Calculated properties

| compound | symmetry | system | observed | method | calculated minimum direct energy gap [eV] |
|---|---|---|---|---|---|
| PtSSe | - | sheet, +1.2% biaxial strain in its plane | - | LDA | 1.501 |
| β-TeO3 | - | under an applied pressure of 10 GPa | - | HSE06@PBE | 2.929 |
| TlBiI4 | Cmmm | - | - | PBE | 1.003 |
| ordered Sn0.5Si0.5C | P-4m2 | - | - | HSE06 | 2.730 |
| CdSnO3 | R32 | - | CdSnO3 (Pnma): optical gap = 3.0 eV (at an unstated temperature) | HSEsol | 2.105 |
| ordered WS1.75Se0.25 | P3m1 | under uniaxial strain of -2% in the [11-20] direction | - | HSE06@PBE | 1.974 |
| Na4SnO4 | P-1 | -4.5% uniaxial strain along [001] | - | HSE06@PBE | 3.774 |
| AgLiSb2F12 | R-3m | - | - | PBE+D3(BJ) | 1.845 |
| tetragonal rutile SnO2 | - | - | band gap = 3.54 eV | r²SCAN+rVV10 | 1.842 |
| cubic SrTiO3 | Pm-3m | at 20 GPa | SrTiO3 (cubic perovskite, Pm-3m) at ambient pressure: smallest direct gap = 3.77 eV (single crystal, 300 K, spectroscopic ellipsometry) | GW (G0W0 from PBE) | 3.851 |
| ZnO | P42/mnm | - | ZnO (wurtzite, P63mc): band gap = 3.4 eV (300 K) | HSE06@PBE | 2.468 |
| ordered Rb0.5K0.5LaSe2 | C2/m | - | - | revTPSS | 2.486 |